{"compound": "SrPb₅Te₆", "space_group": "C2/m", "system": "+3% biaxial strain in the (001) plane, other dimensions held", "method": "revPBE0", "calculated lowest direct bandgap [eV]": 2.277}
{"compound": "Cd4OS3", "space_group": "Pmn21", "method": "HSE06 hybrid DFT", "calculated lowest direct bandgap [eV]": 1.791}
{"compound": "InGaN2", "space_group": "R3m", "method": "HSE06@PBE", "calculated lowest direct bandgap [eV]": 1.152, "observed": "In0.5Ga0.5N (alloy, wurtzite, P63mc): band gap = 1.75 eV (film, 295 K, optical absorption)"}
{"compound": "W3MoSe2Te6", "space_group": "P3m1", "method": "HSE12", "calculated lowest direct bandgap [eV]": 0.733}